| Crystal | Symmetry | System | experimental value | Functional | Remark | Result |
|---|---|---|---|---|---|---|
| Hf4Mn2Fe3Co3 | P-1 | - | - | BEEF-vdW | - | density of states within about 0.4 eV of the Fermi level 1.112 states/eV per atom; spin polarisation near the Fermi level -7.88 %; largest spin moment on one atom 1.863 μB |
| BiSbSe2Te | P21/m | - | BiSbSe2Te (alloy, R-3m): highest zone-centre phonon = 186.6 cm⁻¹ (5 K, Raman) | rVV10 | without LO-TO splitting | highest zone-center phonon 169 cm-1 |
| Fe₅Pt₄Ni₇ | Pmmm | - | - | LDA | - | density of states within about 0.4 eV of the Fermi level 1.033 states/eV per atom; spin polarisation near the Fermi level -45.46 %; largest spin moment on one atom 2.922 μB |
| InGa2Al2N5 | I4mm | (110) surface, 6.4 Å film | - | LDA | - | ionization potential 4.72 eV |
| Ta₃Zn₂N(001) | P4₁32 | 5.2 Å thin film | - | HSE06 | doubtful: the gap is so narrow that the bands may be crossed or inverted | computed band gap 0.12 eV |
| MnCo₂Al₃(110) | P4/mmm | 8.0 Å thin film | - | r2SCAN | doubtful | surface energy 2.07 J/m2 |
| SrSn₂Te₃ | Pmc2₁ | In-on-Sn substitution (6-fold site), 1 in every 8 substituted | - | r2SCAN | - | substitution energy -0.06 eV |
| In₄Al₃PAs₆ | R3m | - | - | LDA | - | computed widest gap near the Fermi level 0.237 eV; computed gap between filled and empty levels 0.237 eV |
| MnAl6 | Cmcm | Cd substituting for Mn, 1 in 6 | - | PBEsol | - | density of states within about 0.4 eV of the Fermi level 0.357 states/eV per atom |
| Sr₂Cu₂SbAs | Imma | - | - | r2SCAN | - | volume 23.9 Å³/atom |
| ordered GaP₀.₅Sb₀.₅ | P1 | neutral native Ga interstitial, 24-atom supercell, referenced to the pure elements | - | optPBE-vdW | doubtful: it includes the strain energy of another functional's geometry | formation energy 2.28 eV |
| Ga₂AlAsS₃ | Cm | - | - | MACE-MPA-0 (machine-learned potential) | - | elastic Debye temperature 292.8 K |
| Cr₃CoTe₄Br₄ | P1 | - | - | r2SCAN+rVV10 | doubtful: it includes the strain energy of another functional's geometry | formation energy -0.71 eV/atom |
| BaSr8Ca4 | - | (100) film, about 7 Å thick (on the ordered crystal's own axes) | - | PBEsol | - | work function 2.61 eV |
| HfZr₂TiN₄ | C2/m | - | - | AM05 | - | computed band gap 0.00 eV |
| Ti₂Al(10-10) | P6₃/mmc | 11.7 Å thin film | - | HSE12s | - | work function 4.00 eV |
| BeGeSb₂(110) | I-42d | 4.1 Å thin film | - | HISS | - | electron affinity 4.37 eV |
| Sc6Sn2O | P-3m1 | - | - | HISS | - | density of states within about 0.2 eV of the Fermi level 0.796 states/eV per atom |
| CaPb₄S₅(100) | Immm | 8.3 Å thin film | - | HSE06 | - | ionization potential 4.87 eV |
| Be₂Zn₅S₄Se₃ | R3m | Sb-on-Se substitution (site 1 of 3), 1 in every 9 substituted | - | r2SCAN+rVV10 | - | computed widest gap near the Fermi level 1.504 eV; computed gap between filled and empty levels 0.000 eV |
| Zr2Co6B | Fm-3m | neutral Zr vacancy, 36-atom cell | - | r2SCAN | - | mean outward shift of the defect site's first shell of neighbours -0.060 Å; largest shift of a host atom 0.075 Å |
| In2Ga2S3Se3 | C2 | (100) surface, 19.0 Å film | - | mBEEF | - | ionization potential 6.23 eV |
| BaMo₃Te₃ | - | slab cut parallel to the (0001) plane, thickness ≈ 11 Å | - | r2SCAN | - | work function 3.25 eV |
| Bi₂S₂Se | - | neutral Bi-site vacancy in a sheet, 35 atoms per supercell | - | PBEsol | doubtful | work function 6.33 eV |
| A15 trivanadium silicide | Pm-3n | - | - | r2SCAN | - | density of states within about 0.4 eV of the Fermi level 1.184 states/eV per atom |
| K₄CuAgSb₂ | C2/m | - | - | HSE06 | - | shear modulus (Hill average) 9.37 GPa; Young's modulus (Hill average) 24.04 GPa; energy of mixing from K2AgSb and K2CuSb in the Cmcm structure 0.887 meV/atom; Poisson's ratio (Hill average) 0.283; longitudinal speed of sound in a polycrystal 2.979 km/s; transverse speed of sound in a polycrystal 1.638 km/s |
| AgMnTiS₄ | Imma | neutral S on the Ag site, 28-atom supercell, referenced to the pure elements | - | PBEsol | - | formation energy 0.52 eV |
| PdAuCu₄Al₆ | I4/mmm | - | - | LDA | doubtful: it includes the strain energy of another functional's geometry | formation energy -0.32 eV/atom |
| Ag3Hg2In3Te6Se2 | P1 | - | - | HISS | - | hole mass (harmonic mean over directions) 0.197 m_e; energy of mixing from Ag3Hg2In3Te8 and Ag3Hg2In3Se8 in the P-4 structure 9.751 meV/atom |
| Hf2TaSe4Te2 | P3m1 | - | - | SCAN+rVV10 | - | density of states within about 0.4 eV of the Fermi level 0.311 states/eV per atom |
| KEuPdO₃(100) | C2/m | 6.3 Å thin film | - | HSE06 | - | ionization potential 4.00 eV |
| Ba₂YbReO₆ | Fm-3m | neutral Yb-site vacancy, 40-atom supercell, referenced to the pure elements | - | SevenNet-0 (machine-learned potential) | - | formation energy 4.65 eV |